First-principles data

Cr5B3 (I4/mcm) was studied in hybrid DFT (HSE06), where its cell volume per atom equals 10 Å³ per atom. In the lab, it shows a volume of 9.91 Å³/atom (diffraction). CsTmCdTe3 (No. 63) was studied in r²SCAN+rVV10, where its cell volume per atom equals 36 Å³ per atom. Experiment gives CsTmCdTe3 (Cmcm) a volume of 36.54 Å³/atom (293 K, diffraction). TbMnO3 (Pnma) was studied in RPBE, where its cell volume per atom equals 12 Å³ per atom. Measurements on it find a volume of 11.49 Å³/atom (diffraction). RbAuI3 (No. 12) was studied in r²SCAN+rVV10, where its cell volume per atom equals 40 Å³ per atom. Experiment gives it a volume of 40.85 Å³/atom (295 K, diffraction).